PBEsol gives ScZn2 (space group P-3m1) a c-axis resistivity–mean free path product of 9.840 10⁻¹⁶ Ω m².
BLYP gives CuSnO₂ (space group P6₃/mmc) a density of states within about 0.2 eV of the Fermi energy of 0.448 states/eV per atom, a spin polarization near the Fermi level of -59.25 % and a largest atomic spin magnetic moment of 0.642 Bohr magnetons.
r2SCAN predicts that La₂Pd₂O₅ (space group P4₂/m) has an a of 6.710 Å, a c-axis lattice parameter of 5.625 Å, a D_calc of 7.482 g/cm3, a mean distance to the closest neighbouring atom of 2.145 Å, a shortest O–X distance (X in the first shell) of 2.032 Å and a longest O–neighbour distance in the first coordination sphere of 2.371 Å. Experiment gives it a = 6.703, c = 5.63 Å (diffraction) and a density of 7.555 g/cm³ (powder, X-ray).
LDA gives As₂OS₂ (space group P1) (remark: doubtful: it includes the strain energy of another functional's geometry) a ΔHf of -0.54 eV/atom.
r2SCAN predicts that TiNiGa (space group P-62m) (+1% biaxial strain in the (10-10) plane, other dimensions held) has a density of states within about 0.2 eV of the Fermi energy of 0.594 states/eV per atom, an E(ε) − E(0) of 3.099 meV atom⁻¹ and an average of the two in-plane principal stresses (tension taken as positive) of 3.458 GPa.
PBEsol gives alpha-Sr2VO4 (space group I4/mmm) (+0.8% biaxial strain in the (100) plane) a V/N of 12.9 Å^3/atom. Experimentally, unstrained Sr2VO4 (I4/mmm) has a volume of 13.22 Å³/atom (diffraction).
MVS predicts that Al₅P₂As₃ (space group I-4m2) has a calculated smallest valence-to-conduction band gap at the same k-point of 2.200 eV.
r²SCAN+SOC predicts that MgHg₂ZnSe₄ (space group R3m) (+1.6% uniaxial strain along [0001]) has an E(ε) − E(0) of 1.432 meV atom⁻¹ and a σ (uniaxial, tension positive) of 1.083 GPa.
GLLB-SC predicts that CaZnSi2N4 (space group I-4) has an effective mass of electrons of 0.35 m_e.
r2SCAN predicts that CaPt₃Si (space group I4mm) has an electrical resistivity at 300 K of 17.4 uOhm cm.
PBEsol gives CsRbGeBr₄ (space group I4mm) (+2% biaxial strain in the (110) plane) a lowest optical phonon frequency at Γ (imaginary shown as negative) of 20.50 1/cm.
LDA predicts that sodium manganese trichloride (space group R-3) has a largest atomic spin magnetic moment of 4.529 Bohr magnetons.
rVV10 gives Na2PtI2Br4 (space group P-1) a ΔHf of -1.09 eV/atom.
PBEsol predicts that Ag₂Zn₂AlGaSe₆ (space group P1) has an incompressibility of 62 GPa.
WC gives Pd₈TeS (space group P-4) (-2.4% biaxial strain in the (001) plane) a density of states within about 0.2 eV of the Fermi energy of 0.474 states/eV per atom.
HSE06 predicts that Be₂Zn₃Se₄Te (space group Imm2) has a calculated bandgap energy of 2.46 eV.